Simulation summary

## PtPdCo6Si4 (Pm)
PBEsol results
formation enthalpy: -0.52 eV atom⁻¹

## PdNi₆Co₂In₃ (No. 156)
MS1 results
total magnetic moment per atom: 0.44 Bohr magnetons per atom

## Hg₂Zn₅S₇ (No. 119), -2% biaxial strain in the (001) plane
HSE06 results
average volume per atom: 21.2 Å³/atom

## MgSc3Au2 (P4/mmm)
TPSS results
computed band-gap energy: 0.00 eV

## C26H16 (P-1), at 1 GPa
SCC-DFTB+LJ (tight binding) results
computed band-gap energy: 0.52 eV
measured: C26H16 (P-1) at ambient pressure: optical gap 1.4 eV (lowest singlet exciton)

## Cu₂AuInTiSe₄ (No. 111)
PBEsol results
electron effective mass m*: 0.66 m0

## Ti₃PtB₄ (No. 47), on the lattice of V3PtB4
SG4 results
density of states N(E) averaged over approximately EF ± 0.2 eV: 0.366 states/eV per atom

## ScGa2BN4 (R3m), on the lattice of ScAl2BN4
r2SCAN results
electron effective mass m*: 0.28 m0

## Cu₂MnGeS₄ (No. 121), +1% biaxial strain in the (001) plane
PBEsol results
density of states N(E) averaged over approximately EF ± 0.2 eV: 0.111 states/eV per atom
spin polarization near the Fermi level: 10.55 %
maximum atom-resolved spin moment: 3.969 μB
ΔE vs. the undeformed cell: 0.951 meV per atom
half-trace of the in-plane stress tensor (compression negative): 0.903 GPa
measured: unstrained Cu2MnGeS4 (Pmn21): ordered moment 4.3 μB (for Mn, neutron diffraction)

## Hf6TiMnPd4 (I4mm), +4.5% shear strain between [110] and [001]
mBEEF results
remark: not the ground state; doubtful
total magnetic moment per atom: 0.17 Bohr magnetons per atom

## MoCo3 (P-6m2)
HSE12s results
density of states N(E) averaged over approximately EF ± 0.2 eV: 0.540 states/eV per atom
spin polarization near the Fermi level: -14.55 %
maximum atom-resolved spin moment: 2.245 μB

## Hf₂MnCo₃ (No. 194)
TM results
remark: not the ground state; doubtful: the result may owe much to the strain of another method's geometry
maximum atom-resolved spin moment: 2.309 μB

## Hg2SO4 (P2/c), -1.2% biaxial strain in the (001) plane
HSE06@PBE results
computed minimum direct band gap: 4.032 eV

## ReTe₂ (No. 187)
optB88-vdW results
remark: doubtful: it includes the strain energy of another functional's geometry
formation enthalpy: 0.28 eV atom⁻¹

## V₇Ni (No. 229)
PBEsol results
Poisson's ratio νH in the Hill approximation: 0.381
polycrystalline longitudinal sound velocity: 6.323 km s⁻¹
transverse elastic wave velocity in the polycrystal: 2.774 km s⁻¹
θD from elastic constants: 401.6 K

## Ta2WAl (P4/mmm)
PBEsol results
θD from elastic constants: 329.6 K

## ScZrTaO₆ (No. 102)
DD-RSH-CAM results
computed band-gap energy: 5.85 eV

## K₂PdF₃Cl (No. 38)
PBEsol results
lattice constant a: 3.584 Å
unit cell dimension b: 9.533 Å
c-axis length: 8.032 Å
crystal density: 3.353 g cm⁻³
average nearest-neighbor distance ⟨dNN⟩: 2.226 Å

## CdZnPbSe₄ (No. 82)
PET-OMat-S (machine-learned potential) results
formation enthalpy: -0.40 eV atom⁻¹

## CdZnTe₂ (No. 160)
GW (G0W0@PBE) results
computed minimum direct band gap: 1.649 eV

## Mg₄Sn₂S₃Se₃ (No. 8)
MACE-MPA-0 (machine-learned potential) results
K0: 50 GPa

## Ag₄Mg₅Tl (No. 123), on the lattice of Ag4Mg5Al
PBEsol results
density of states N(E) averaged over approximately EF ± 0.2 eV: 0.278 states/eV per atom

## FrRbK₂Cl₄ (No. 10)
HSE06 results
average volume per atom: 36.6 Å³/atom

## Sr2MgSO6 (Fm-3m)
SevenNet-0 (machine-learned potential) results
frequency of the lowest Γ-point optical mode (negative values denote imaginary frequencies): 73.38 cm^-1